Calculated properties

tetragonal AuKO (No. 139) was studied in rev-vdW-DF2, where its D_calc equals 6.44 g/cm^3 and its formation energy with respect to competing phases equals -35 meV/atom.
orthorhombic VRhO4 (No. 63) was studied in r2SCAN, where its volume per atom equals 12.0 Å³ per atom.
Within r²SCAN+rVV10, trigonal PtCu3Te2I3 (No. 164) is found to have a volume per atom of 27.0 Å³ per atom.
Within HSE06, tetragonal Lu2Ge2O7 is found to have a calculated band-gap energy of 5.65 eV.
TcMnSn4 (I422) was studied in r2SCAN, where its formation energy from the elements equals -0.03 eV per atom.
rhombohedral CoPbF6 (No. 148) was studied in PBEsol, where its largest atomic magnetic moment equals 0.67 Bohr magnetons, its magnetization equals 0.10 T, its magnitude of the spin polarization at the Fermi level equals 100 % and its energy of the lowest non-ferromagnetic order relative to the ferromagnetic state equals 16 meV per magnetic atom.
W3P (I-42m) was studied in PBE, where its formation energy from the elements equals -0.13 eV per atom.
monoclinic FeCu2LiO4 (No. 15) was studied in r2SCAN, where its calculated lowest direct bandgap equals 0.97 eV.
Within r2SCAN, CsSn2O3F3 (F-43m) is found to have a compression modulus of 82 GPa.
Within r2SCAN, tetragonal Sn2Mn (No. 140) is found to have a largest atomic magnetic moment of 3.58 Bohr magnetons, a magnetization of 0.00 T, a magnitude of the spin polarization at the Fermi level of 0.0 % and an energy of the lowest non-ferromagnetic order relative to the ferromagnetic state of -77.6 meV per magnetic atom. In experiments on it, the ordered moment is 2.33 μB (for Mn, neutron diffraction).
monoclinic FeLi2SiO4 (No. 4) was studied in HSE06, where its formation energy from the elements equals -2.37 eV per atom.
ReF5 (I4/m) was studied in r2SCAN, where its volume per atom equals 14.0 Å³ per atom.
trigonal Mn2MgAs2 (No. 164) was studied in r2SCAN, where its D_calc equals 4.84 g/cm^3 and its E_coh per atom equals 3.33 eV per atom.
Within r²SCAN+rVV10, monoclinic Na3TeF7 (No. 8) is found to have a net spin moment of 0.00 μ_B/atom.
monoclinic Fe3Mn6Se10 (No. 3) was studied in r2SCAN, where its volume per atom equals 25.1 Å³ per atom.
Within r2SCAN, Ti5WSi4 (P4/m) is found to have a formation energy from the elements of -0.76 eV per atom.
rhombohedral AlAuS2 (No. 166) was studied in r2SCAN, where its shear modulus equals 33 GPa and its Young's modulus equals 88 GPa.
monoclinic MoLiF4 (No. 13) was studied in HSE06, where its volume per atom equals 11.8 Å³ per atom.
Within r²SCAN+rVV10, Sr3AsN (Pnma) is found to have a net spin moment of 0.00 μ_B/atom.
Within PBE0, monoclinic Lu4B2O9 (No. 14) is found to have a calculated lowest direct bandgap of 7.49 eV, a D_calc of 8.44 g/cm^3 and a formation energy with respect to competing phases of 37 meV/atom.
orthorhombic CuZrB (No. 63) was studied in r2SCAN, where its volume per atom equals 12.8 Å³ per atom.
monoclinic Th3BC (No. 12) was studied in r2SCAN, where its formation energy from the elements equals -0.33 eV per atom.
Within PBEsol+DMFT at 600 K, tetragonal MnB2O4 (No. 97) (double counting: following, kelvin: 600) is found to have a DMFT magnetic-ion character of the band-edge states (lesser of the two edge values, 0 if there is no gap or a broad band defines it) of 0.0 % and a site-averaged persistent magnetic moment μ_Mn in DMFT of 4.9 Bohr magnetons.
tetragonal Fe3LaGe (No. 129) was studied in r2SCAN, where its formation energy from the elements equals -0.25 eV per atom.